Computed values

MgPbP2O8 in C2/m (on the lattice of MgSnP2O8) was studied in HSE06, where its calculated E<sub>g</sub> equals 2.88 eV.

Within PBEsol+DMFT, Hf<sub>2</sub>ZrMoSi<sub>2</sub> in #42 is found to have a calculated E<sub>g</sub> of 0.00 eV.

Sc2Se2Te in R3m was studied in HSE06, where its calculated E<sub>g</sub> equals 1.05 eV.

Within r2SCAN, CsPbTlCl<sub>6</sub> in #149 (+2% biaxial strain parallel to (11-20), zero out-of-plane strain) is found to have a calculated E<sub>g</sub> of 2.42 eV.

Within PBEsol0, cubic antiperovskite Mg<sub>3</sub>NAs (at 10 GPa) is found to have a calculated E<sub>g</sub> of 2.99 eV.

chalcopyrite BeGeN<sub>2</sub> was studied in HSE06, where its calculated E<sub>g</sub> equals 4.46 eV. Experimentally, BeGeN2 (Pmc21) has a band gap of 4.9 eV (powder, diffuse reflectance).

Within PBEsol+D4, MgCdS<sub>2</sub> in #115 is found to have a calculated E<sub>g</sub> of 2.09 eV.

Within HSEsol, Ga<sub>2</sub>CS in #122 (ε<sub>biax</sub> = -3.6% in the (100) plane) is found to have a calculated E<sub>g</sub> of 2.13 eV.

Within r2SCAN, Sc<sub>4</sub>Au<sub>3</sub>In in #166 (at 3 GPa) is found to have a calculated E<sub>g</sub> of 0.00 eV.

Within DD-r2SCANH+SOC, BeMg3SeTeS2 in Cm is found to have a calculated E<sub>g</sub> of 4.11 eV.

Within HSE06, SrCaMg4Zn2Sn2 in Amm2 is found to have a calculated E<sub>g</sub> of 0.00 eV.

Within HSE12, Mg<sub>2</sub>Al<sub>3</sub>In<sub>3</sub> in #21 is found to have a calculated E<sub>g</sub> of 0.00 eV.

Within HSE06, B<sub>2</sub>PAs in #115 (at 8 GPa) is found to have a calculated E<sub>g</sub> of 1.74 eV.

CaMgPt<sub>2</sub>O<sub>6</sub> in #146 was studied in r2SCAN, where its calculated E<sub>g</sub> equals 1.38 eV.

ZrCuIn in P63mc was studied in r2SCAN, where its calculated E<sub>g</sub> equals 0.00 eV.

Within LDA, HfSe<sub>3</sub> in #11 (under +0.75% shear between [100] and [010]) is found to have a calculated E<sub>g</sub> of 0.19 eV. When unstrained HfSe3 (ZrSe3 type, P21/m) is measured, the optical gap is 1.02 eV (diffuse reflectance spectroscopy).

Within HSEsol, LaScPt<sub>2</sub>Zn in #119 (ε<sub>biax</sub> = +1.5% in the (001) plane) is found to have a calculated E<sub>g</sub> of 0.00 eV.

Within M06-SX, B3 BeS is found to have a calculated E<sub>g</sub> of 4.19 eV. Measurements on it find a band gap of 5.5 eV.

Within evGW@r2SCAN, Zr<sub>3</sub>Pd<sub>4</sub>Bi<sub>3</sub>As in #23 is found to have a calculated E<sub>g</sub> of 0.64 eV.

In2ScAsS3 in Cm was studied in PBEsol, where its calculated E<sub>g</sub> equals 0.89 eV.

Within MS-PBEl, Ga<sub>4</sub>N<sub>2</sub>PAs in #160 (constrained to the Al<sub>4</sub>N<sub>2</sub>PAs lattice) is found to have a calculated E<sub>g</sub> of 0.00 eV.

Within r2SCAN+SOC, Mg<sub>4</sub>PtAgGe<sub>2</sub> in #187 is found to have a calculated E<sub>g</sub> of 0.00 eV.

Within r2SCAN, TiTa<sub>2</sub>W<sub>3</sub> in #38 is found to have a calculated E<sub>g</sub> of 0.00 eV.

BaPtCd<sub>3</sub> in #107 was studied in TM, where its calculated E<sub>g</sub> equals 0.00 eV.

Within LDA, BaAuZnGe<sub>2</sub> in #107 is found to have a calculated E<sub>g</sub> of 0.00 eV.

Within HSE06, Ti<sub>3</sub>Nb in #38 is found to have a calculated E<sub>g</sub> of 0.00 eV. Experimentally, Ti3Nb (phase not stated) has a band gap of 0 eV (a metal, no gap).

Within AM05, Na<sub>2</sub>SnZrSe<sub>3</sub>S in #6 is found to have a calculated E<sub>g</sub> of 0.00 eV.

Within HSE06, YPdCdGe<sub>2</sub> in #119 is found to have a calculated E<sub>g</sub> of 0.00 eV.

Within PBEsol+SOC, PrAlSe<sub>2</sub> in #6 (constrained to the PrGaSe<sub>2</sub> lattice) is found to have a calculated E<sub>g</sub> of 0.00 eV.

Within HSE06, LiAgSO<sub>4</sub> in #82 is found to have a calculated E<sub>g</sub> of 4.71 eV.

InMnGaF6 in P312 (+3% biaxial strain in the (0001) plane, other dimensions held) was studied in GW (G0W0@r2SCAN), where its calculated E<sub>g</sub> equals 6.32 eV.

Within rev-vdW-DF2, LaCu<sub>2</sub>AsP in #107 is found to have a calculated E<sub>g</sub> of 0.00 eV.